{"compound": "ordered Ta1.5Nb0.5O5", "space_group": "Pm", "system": "(100)-plane biaxial strain: +1.5%", "method": "PBEsol", "strain energy per atom [meV per atom]": 8.535, "mean in-plane stress (negative in compression) [GPa]": 6.818}
{"compound": "TlRbSn2I6 (thallium rubidium tin iodide)", "space_group": "P4/mmm", "method": "PET-OMat-S (machine-learned potential)", "remark": "without LO-TO splitting", "highest-frequency Γ mode without LO–TO splitting [cm^-1]": 111}
{"compound": "ordered AlP0.5Sb0.5", "space_group": "P3m1", "method": "HSEsol", "calculated bandgap energy [eV]": 0.82}
{"compound": "ordered In0.25Al0.75N", "space_group": "Pm", "method": "SCAN", "effective mass of electrons [mₑ]": 0.26}
{"compound": "PdZr3Ni2Si3 (palladium zirconium nickel silicide)", "space_group": "P3m1", "method": "PBEsol", "calculated bandgap energy [eV]": 0.00}
{"compound": "HfVO4 (hafnium vanadium oxide)", "space_group": "P-421m", "system": "(001)-plane biaxial strain: -2%", "method": "PBEsol", "mean density of states in a window of roughly ±0.4 eV centred on E_F [states/eV per atom]": 0.349, "spin polarisation of the electronic states near the Fermi level [%]": 95.99, "maximum spin magnetic moment on a single atom [μ_B]": 0.986, "strain energy per atom [meV per atom]": 11.47, "mean in-plane stress (negative in compression) [GPa]": -8.205}
{"compound": "NbVO5 (niobium vanadium oxide)", "space_group": "Cm", "method": "PBE", "effective mass of electrons [mₑ]": 1.40}
{"compound": "ordered Cd0.5Zn0.5Te", "space_group": "P-4m2", "system": "(001)-plane biaxial strain: -3%", "method": "PBE", "harmonic mean of the directional hole effective masses [mₑ]": 0.151, "strain energy per atom [meV per atom]": 9.787, "mean in-plane stress (negative in compression) [GPa]": -1.572}
{"compound": "Ga2SeS", "space_group": "P63mc", "method": "MACE-MPA-0+D3(BJ) (machine-learned potential)", "volume [Å³ per atom]": 23.6}
{"compound": "MgTaNbO6", "space_group": "P-421m", "system": "-1.6% uniaxial strain along [001]", "method": "PBEsol", "lowest Γ-point phonon frequency excluding acoustic modes (imaginary reported as negative) [cm^-1]": -46.38, "average electronic part of the relative permittivity": 5.512, "long-wavelength refractive index n_∞ averaged over polarisation directions": 2.348, "double refraction (n_e − n_o)": 0.095}
{"compound": "YScInN3 (yttrium scandium indium nitride)", "space_group": "Imm2", "system": "in the unit cell of YScGaN3", "method": "r²SCAN", "harmonic mean of the directional hole effective masses [mₑ]": 0.561}
{"compound": "Ba2SrTi3O9 (barium strontium titanium oxide)", "space_group": "Cmmm", "method": "rigid-ion Morse (force field)", "remark": "without LO-TO splitting", "highest-frequency Γ mode without LO–TO splitting [cm^-1]": 694}
{"compound": "B2 MnNi", "system": "(001)-plane biaxial strain: -1%", "method": "PBE", "remark": "doubtful", "strain energy per atom [meV per atom]": 0.726}
{"compound": "Ag2CO3", "space_group": "C2/m", "system": "at 2.5 GPa", "method": "PBE", "effective mass of electrons [mₑ]": 0.53}
{"compound": "Fe", "space_group": "Fm-3m", "method": "PBE", "remark": "doubtful", "volume [Å³ per atom]": 10.3, "experiment": "Fe (Im-3m): volume = 11.76 Å³/atom (298 K, diffraction)"}
{"compound": "NbWMo2S8 (niobium tungsten molybdenum sulfide)", "space_group": "Pmm2", "method": "rev-vdW-DF2", "volume [Å³ per atom]": 18.1}
{"compound": "ordered PdSe0.5Te0.5", "space_group": "P-6m2", "system": "(0001)-plane biaxial strain: +2%", "method": "LDA", "calculated bandgap energy [eV]": 0.00}
{"compound": "RuWO5 (ruthenium tungsten oxide)", "space_group": "I4mm", "method": "r²SCAN", "net magnetic moment μ [μ_B/atom]": 0.21}
{"compound": "sinoite (Si2N2O)", "method": "PBEsol", "lowest Γ-point phonon frequency excluding acoustic modes (imaginary reported as negative) [cm^-1]": 175.4, "average electronic part of the relative permittivity": 3.392, "long-wavelength refractive index n_∞ averaged over polarisation directions": 1.842, "experiment": "refractive index = 1.74 (at 589 nm, least principal value)"}
{"compound": "CaNi2As2 (calcium nickel arsenide)", "space_group": "I4/mmm", "method": "r²SCAN", "mean density of states in a window of roughly ±0.2 eV centred on E_F [states/eV per atom]": 0.489}
{"compound": "ordered Cd0.5Hg0.5S0.5Se0.5", "space_group": "Pmm2", "method": "RPBE", "volume [Å³ per atom]": 29.6}
{"compound": "Ge2Si", "space_group": "P3m1", "method": "GFN1-xTB (tight binding)", "volume [Å³ per atom]": 23.5}
{"compound": "InOCl", "system": "freestanding sheet, biaxially strained in plane by +1.2%", "method": "PBE", "EA [eV]": 5.30}
{"compound": "Mg2PBr", "space_group": "P-6m2", "system": "+3% [1-100]/[11-20] shear strain", "method": "PBE", "remark": "doubtful", "harmonic mean of the directional hole effective masses [mₑ]": 0.716}
{"compound": "InAl5N6 (indium aluminum nitride)", "space_group": "Cm", "system": "(100)-plane biaxial strain: +1.2%", "method": "PBEsol", "volume [Å³ per atom]": 11.4}
{"compound": "wurtzite GaN", "space_group": "P63mc", "system": "+1.5% equibiaxial strain in (0001), other strain components zero", "method": "PET-OMat-S (machine-learned potential)", "strain energy per atom [meV per atom]": 7.254, "mean in-plane stress (negative in compression) [GPa]": 6.285}
{"compound": "ordered ZnSe0.5Te0.5", "space_group": "R3m", "system": "(0001)-plane biaxial strain: -2.4%", "method": "PBEsol", "remark": "doubtful", "mean in-plane stress (negative in compression) [GPa]": -2.964}
{"compound": "rock-salt ScN", "space_group": "Fm-3m", "method": "RPBE", "polycrystalline longitudinal elastic wave velocity v_l [km/s]": 9.688, "transverse wave speed c_T in a polycrystalline solid [km/s]": 6.017, "Debye temperature from elastic constants [K]": 869.9, "experiment": "Debye temperature = 721 K"}
{"compound": "cubic Na3SbSe4", "space_group": "I-43m", "method": "GW (G₀W₀@PBEsol)", "calculated bandgap energy [eV]": 2.07}
{"compound": "Y2PCl2F", "space_group": "Pmmm", "method": "PBEsol", "E_form [eV/atom]": -2.05}
{"compound": "BiVTe4 (bismuth vanadium telluride)", "space_group": "Pmn21", "method": "LDA", "mean density of states in a window of roughly ±0.4 eV centred on E_F [states/eV per atom]": 0.630, "spin polarisation of the electronic states near the Fermi level [%]": 38.75, "maximum spin magnetic moment on a single atom [μ_B]": 1.287}
{"compound": "Cu4SnP10 (copper tin phosphide)", "space_group": "R3m", "method": "HSE06", "calculated smallest valence-to-conduction band gap at the same k-point [eV]": 1.572}